How well do first-principles methods describe Li2Si2O5 (Pbcn)?

Volume. Calculations give 11.02 Å³/atom with r2SCAN meta-GGA and 11.11 Å³/atom with HSE06 hybrid DFT. In the lab it is 11.06 Å³/atom (diffraction).